Computed values

PtMo in P4/mmm | PBEsol | computed bandgap energy 0.00 eV
Nb6AlBi in Pm-3, on the lattice of Nb6InBi | PBEsol | computed bandgap energy 0.00 eV
Lu2SiSe in P4/mmm | MS-B86bl | computed bandgap energy 0.00 eV
Mg2BeS3 in Cc, +3% shear strain between [010] and [001] | HSE06 | computed bandgap energy 4.35 eV
Ga2PdRh3 in P2/m | HISS | computed bandgap energy 0.00 eV
GeSe2O6 in P2_1/c, +1% equibiaxial strain in (100) | PBEsol | computed bandgap energy 3.96 eV [measured: unstrained GeSe2O6 (P21/c): band gap 5.27 eV (powder, optical diffuse reflectance)]
Al2BP3 in I-4m2 | DD-RSH-CAM | computed bandgap energy 1.69 eV
LiNCO in Cmcm | HSE06 | computed bandgap energy 5.92 eV
Ru3Ta2Nb in Cmmm | r²SCAN | computed bandgap energy 0.00 eV
TiZr2TaN4 in Cmmm | LDA | computed bandgap energy 0.00 eV
NbVRe2 in Fm-3m | r²SCAN | computed bandgap energy 0.00 eV
AlZn3 in C2/m, +2% equibiaxial strain in (010) | HSE06 | computed bandgap energy 0.00 eV
ZnCdTe2 in Pmm2, +2% equibiaxial strain in (001), other strain components zero | HSE06 | computed bandgap energy 1.59 eV
FeRuTiSc in F-43m | rSCAN (remark: doubtful) | computed bandgap energy 0.00 eV
InAuTe2 in R3m | LAK | computed bandgap energy 0.00 eV
AlZn2CuLa in Imm2 | LDA | computed bandgap energy 0.00 eV
Sc3InAl2N6 in P-3m1 | vdW-DF2 | computed bandgap energy 1.32 eV
Cs3TeO4F in P-43m | HSEsol+SOC | computed bandgap energy 4.96 eV
Sr2SnBi2 in Cmc21 | HSE06 | computed bandgap energy 0.22 eV
BiAuSr in Cmc2_1 | HSE03+SOC | computed bandgap energy 0.00 eV
molybdenum(VI) oxide in P6_3 | HSE06 | computed bandgap energy 3.57 eV [measured: MoO3 (orthorhombic alpha-MoO3, Pnma): band gap 3.2 eV]
lead dioxide in C2/m, uniaxially strained by +3% along [010] | HSE06 (remark: doubtful) | computed bandgap energy 0.68 eV [measured: unstrained PbO2 (β, P42/mnm): optical gap 1.7 eV]
MoNbSi in Fmmm | optB88-vdW | computed bandgap energy 0.00 eV
SnBeBaO4 in Cm | LDA | computed bandgap energy 2.71 eV
Mo2BaK2O8 in R-3m, +2% strain along the [1-100] axis, no transverse cell relaxation | BEEF-vdW | computed bandgap energy 4.50 eV
Si2CGe in Pmm2 | LDA | computed bandgap energy 0.00 eV
ZnS in R3m, on the lattice of ZnSe | DSH | computed bandgap energy 3.22 eV [measured: unstrained ZnS (phase not stated): band gap 3.68 eV (bulk, approximate value)]
Cu3VS3Se in R3m, +1.5% uniaxial strain along [11-20] | r2SCAN+SOC | computed bandgap energy 1.08 eV
ZnNa2KH5 in Immm | B3PW91 | computed bandgap energy 2.32 eV
Au2RbKCs2P2 in Pm | B1WC | computed bandgap energy 1.58 eV
Ni2LaBaP2 in P-3m1, at the lattice parameters of BaLaNi2As2 | HSE06 | computed bandgap energy 0.00 eV
Ge4Sn2SiC in Pm | HSE12s | computed bandgap energy 0.00 eV